First-principles data

crystal & space group & system & theory & remark & result & experiment \\
\hline
ordered Ge$_{0.5}$Si$_{0.5}$O$_{2}$ & Cmmm & - & DFT (PBEsol) & - & elastic Debye temperature 904.6 K & - \\
ordered Si$_{0.5}$Ge$_{0.5}$ & I$\bar{4}$m2 & - & GLLB-SC & - & hole mass (harmonic mean over directions) 0.163 m_e & - \\
fluorite-type cobalt disilicide & - & - & GFN1-xTB (tight binding) & - & energy relative to the Cmce structure -58.47 meV/atom & - \\
rock-salt YN & Fm-3m & -1.6% biaxial strain in the (001) plane & PET-OMat-S (machine-learned potential) & - & volume 14 Å³ per atom & unstrained YN (Fm-3m): volume 14.65 Å³/atom (diffraction) \\
TiMoN$_{2}$ & Pmm2 & - & PET-MAD-S 1.6 (machine-learned potential) & - & energy of formation -1.3 eV per atom & - \\
BaFe$_{2}$P$_{2}$Br$_{2}$ & C2/m & - & DFT (PBEsol) & - & energy of formation -0.5 eV per atom & - \\
carborundum (SiC) & Pmma & - & PBE+D3(BJ) & - & density of states within about 0.2 eV of the Fermi level 0.205 states/eV per atom; mean Fermi velocity 8.020 10⁵ m/s & - \\
NbSiC$_{2}$ & P6$_{3}$mc & external pressure of 8 GPa & rVV10 & - & computed band gap 0.0 eV & - \\
Cu$_{2}$Co$_{3}$Ni$_{3}$ & P$\bar{4}$m2 & - & SevenNet-l3i5 (machine-learned potential) & - & bulk modulus 204 GPa & - \\
BaYCu$_{2}$O$_{5}$ & P4/mmm & (001) biaxial strain, ε = -1.5% & r2SCAN meta-GGA & - & volume 12 Å³ per atom & - \\
In2AlSb3 & P-3m1 & - & DFT (PBE) & doubtful: it includes the strain energy of another functional's geometry & energy of formation 0.0 eV per atom & - \\
2H-elemental silicon & - & - & GFN1-xTB (tight binding) & - & energy relative to the I-43m structure -104.1 meV/atom & - \\
AgLiTaNbO6 & R3 & +2% uniaxial strain along [0001], other dimensions held & DFT (PBE) & - & mean distance to the nearest neighbour 1.975 Å; shortest distance from Li to its first shell of neighbours 2.130 Å; longest distance from Li to its first shell of neighbours 2.376 Å & - \\
Ta$_{3}$WC$_{4}$ & R$\bar{3}$m & - & PET-MAD-S 1.6 (machine-learned potential) & - & elastic constant C44 214.1 GPa; Poisson's ratio (Hill average) 0.275; longitudinal speed of sound in a polycrystal 5.667 km/s; transverse speed of sound in a polycrystal 3.155 km/s; elastic Debye temperature 471.8 K & - \\
KLaHf$_{2}$O$_{6}$ & I$\bar{4}$2m & - & r2SCAN meta-GGA & - & computed smallest direct gap 4.621 eV & - \\
Ca4Cu2PbBi & R-3m & - & DFT (PBE) & - & energy of formation -0.4 eV per atom & - \\